Calculated properties

Formula  Symmetry  System  expt.  Functional  Remark  Theoretical bandgap energy [eV]
Bi2 Mg1 Ni2 Zr1  #122  -  -  r2SCAN  -  0.3
Ti4SbN2S  P-6m2  -  -  HSE06  -  0.0
(010) F1 Se1 Tl3 surface  #11  d_slab = 4.2 Å  -  HSE06  -  2.6
Al1 In3 Sb1 Te3  #71  -  -  WC  -  0.0
(101) Co1 Ti2 surface  #139  d_slab = 11.3 Å  bulk Co1 Ti2 (Fd-3m): band gap = 0 eV (a metal, no gap)  HSE06  -  0.0
CsCl-type ScIr  -  -  -  PBEsol  -  0.0
PbHg4Se5  Imm2  -  -  HSE06  -  1.1
Cu3 Mg3 Y1  -  (0001)-oriented film, about 9 Å thick, orientation given in the ordered crystal's axes, with zinc in place of the outermost magnesium  -  HSE06  -  0.0
Hg1 Se4 Te2 Zn5  #157  -  -  r2SCAN  -  1.0
(100) Ru3 W1 surface  #139  d_slab = 5.7 Å  -  HSE12  -  0.0
Ca3 Se1 Te2  #164  -  -  GW (G0W0 from r2SCAN)  -  3.1
B4 Fe3  #71  -  -  HSE06  -  0.0
Ge3 O8 Pb1  #3  -  -  PBEsol0  -  3.1
(001) Mn1 V10 surface  #12  d_slab = 4.9 Å  -  PBEsol  -  0.0
(100) Bi2 Co1 La4 surface  #139  d_slab = 9.9 Å  -  HSE06  -  0.0
BaHfAs2  P63/mmc  (11-20) surface, 10.0 Å film  -  LDA  -  0.0
(110) Pd2 Sc3 Zn1 surface  #123  d_slab = 7.0 Å  -  HSEsol  -  0.0
HfZrGa2  I41md  (110) surface, 8.1 Å film  -  HSE06  -  0.0
Mo1 N3 Ti2  #123  -  -  r2SCAN  -  0.0
Ga4 Ge1 Si1 Te2  #82  -  -  TASK  -  1.5
(001) Ba1 In2 Ir4 Sn4 surface  #121  d_slab = 9.6 Å  -  sX-LDA  -  0.0
In1 Pd4 Sc2 Zn1  #166  -  -  HSE06  -  0.0
CdZn2STe2  P3m1  -  -  HSE06  -  1.6
In2 S4 Se1  #87  -  -  LMBJ  -  2.6
Na1 Sm1 Te2  #166  -  -  HSE06  doubtful  0.3
(001) Li2 S3 Te1 surface  #14  d_slab = 7.7 Å  bulk Li2 S3 Te1 (P21/c): optical gap = 1.95 eV (at an unstated temperature, from the optical absorption spectrum)  sX-LDA  -  1.6
Cu2 Ga1 Ni3  #65  -  -  LDA  -  0.0
Mo2 Nb2 O11  #166  two-dimensional crystal, 2-layer-thick film  -  mTASK  -  3.4
(001) Ge1 Pt1 Yb1 surface  #62  d_slab = 7.4 Å  bulk Ge1 Pt1 Yb1 (Pnma): band gap = 0 eV (a metal, no gap)  HSE06  -  0.0
Ba1 Pd1 Sn3  -  (100)-oriented film, thickness ~10 Å, Pt replacing the outermost Pd atoms  -  PBEsol  -  0.0
Ca4MgTe5  R-3m  (11-20) surface, 6.6 Å film  -  HSEsol  -  1.5
(100) Pt1 Rh2 Ru1 surface  #119  d_slab = 5.7 Å  -  HSE06  -  0.0